Calculated properties

According to PET-OMat-S (machine-learned potential), Ca4Au4AlCd [Pmmm] has a GH of 20.59 GPa, a Hill-averaged Young's modulus of 54.98 GPa, a Poisson's ratio (Hill) of 0.335, a longitudinal sound speed in the polycrystalline material of 3.350 km/s, a vt (polycrystal) of 1.668 km/s and a Debye characteristic temperature from elastic data of 192.1 K.
At the HSE03 level, Cd5S4Se [I4/m] shows a calculated minimum direct energy gap of 1.131 eV and a median energy of optical transitions of 5.155 eV.
According to evGW0@r²SCAN, C5H6N2O5 [P-1] (P = 4 GPa) has a calculated Eg of 4.97 eV.
According to SevenNet-0 (machine-learned potential), Cs2LuScS4 [R-3m] (remark: without LO-TO splitting) has a maximum zone-center phonon frequency (no LO-TO splitting) of 299 cm⁻¹.
At the vdW-DF-cx level, MgZn3Se4 [P3m1] shows an average electron effective mass of 0.11 m_0.
According to r2SCAN, K2CdSnCl6 [R3] has a Debye characteristic temperature from elastic data of 179.2 K.
According to vdW-DF3-opt1, Y2ScInN4 [Fmmm] (remark: doubtful: it includes the strain energy of another functional's geometry) has a formation energy of -1.49 eV per atom.
According to HSE06, ScB3N4 [P-43m] has a calculated Eg of 4.22 eV.
At the r2SCAN level, Au2SO3 [P21/c] shows a hole eff. mass (directional harmonic avg.) of 1.179 m_0.
At the r2SCAN level, Ag10Te4SeS [C2] (P = 3 GPa) shows a calculated Eg of 0.00 eV.
Experiment gives unstrained CuGaO2 (R-3m) a volume of 11.32 Å³/atom (diffraction). According to r2SCAN, 3R-CuGaO2 (uniaxial [11-20] strain of +0.75%) has a V/N of 11.0 Å³ per atom.
According to PET-OMat-S (machine-learned potential), IrCoZnGa [F-43m] has a V/N of 13.1 Å³ per atom.
In the lab, VPd3 (I4/mmm) shows a volume of 14.34 Å³/atom (diffraction). At the optPBE-vdW level, D022 VPd3 [I4/mmm] (remark: not the ground state) shows a V/N of 14.8 Å³ per atom.
At the RPA@r²SCAN level, MgNbFeAl [F-43m] (remark: doubtful: it includes the strain energy of another functional's geometry) shows a formation energy of -0.09 eV per atom.
At the PBEsol level, SrCaBi6 [Cmmm] (P4/mmm-type ordering) shows a lattice parameter a of 6.955 Å, a b of 6.972 Å, a c of 10.01 Å, a theoretical density of 9.450 g cm⁻³ and a ⟨dNN⟩ of 3.475 Å.
At the PBEsol level, Ag2ZnSiSSe3 [Cm] ((001) plane strained biaxially by -2.4%) shows a strain energy per atom of 4.048 meV/atom and a mean in-plane stress σ∥ (positive = tensile) of -0.568 GPa.
According to PBEsol, BaEuCu2Se2F2 [P4mm] has a V/N of 18.2 Å³ per atom.
According to HSE06, BaCaTi2O6 [Pmm2] (fixed BaSrTi2O6 cell) has a ⟨dNN⟩ of 2.012 Å and an average Ca-site bond length (12 nearest neighbors) of 2.794 Å.
According to PET-OMat-S (machine-learned potential), Hf2FeMg [P4/mmm] has a lowest optical phonon frequency at Γ (imaginary shown as negative) of 57.06 cm⁻¹.
At the WC level, MoRh8 [I4/mmm] ((001) plane strained biaxially by -2%) shows an electronic density of states near the Fermi level (within about 0.2 eV) of 1.017 states/eV per atom.
At the r2SCAN level, La2Ni4Sb2CN [C2/m] (uniaxial [010] strain of -0.75%) shows an electronic density of states near the Fermi level (within about 0.2 eV) of 0.677 states/eV per atom, a strain energy per atom of 0.408 meV/atom and a σ_uniaxial (tensile > 0) of -0.924 GPa.
According to LDA+U+SOC, KVSe2O8 [C2/m] has a largest on-site spin moment of 1.836 μ_B and a magnitude of the largest atomic orbital magnetic moment of 0.094 μ_B.
At the Stillinger-Weber (force field) level, Hg4STe3 [P3m1] shows a V/N of 31.3 Å³ per atom.
According to r2SCAN, Co2PtNiN [P4/mmm] (P = 10 GPa) has a vt (polycrystal) of 2.917 km/s and a Debye characteristic temperature from elastic data of 445.8 K.